formula  symmetry  system  functional  remark  highest zone-center phonon [cm-1]  expt.
Al2GaP3  P3m1, no. 156  -  DFT (r2SCAN)  without LO-TO splitting  452  -
CuRu5W2  Amm2, no. 38  -  MACE-MPA-0 (machine-learned potential)  without LO-TO splitting  219  -
LaRuOsSi2  I-4m2  -  hybrid DFT (HSE06)  without LO-TO splitting  411  -
HfTa  Pm-3m  -  DFT (r2SCAN)  without LO-TO splitting  139  -
Pt6TiNb  P4/mmm, no. 123  -  MACE-MPA-0 (machine-learned potential)  without LO-TO splitting  231  -
ZnCdSeTe  R3m, no. 160  -  PET-MAD-S 1.6 (machine-learned potential)  without LO-TO splitting  180  -
InGaP2  P3m1  -  DFT (PBEsol)  without LO-TO splitting  352  InGaP2 (alloy, F-43m): highest zone-centre phonon 372 cm⁻¹ (infrared transmission)
inverse perovskite InLa3N  -  +1.5% biaxial strain in the (001) plane  DFT (r2SCAN)  without LO-TO splitting  306  -
CaTeSe2  P4mm  -  PET-OMat-S (machine-learned potential)  without LO-TO splitting  138  -
ZnAlMn2  P4/mmm, no. 123  -  PET-OMat-S (machine-learned potential)  without LO-TO splitting  337  -
AlPt5  P4/mmm, no. 123  -  DFT (r2SCAN)  without LO-TO splitting  351  -
C22H12N2O2S  P-1, no. 2  at 1 GPa  rVV10  without LO-TO splitting  3186  -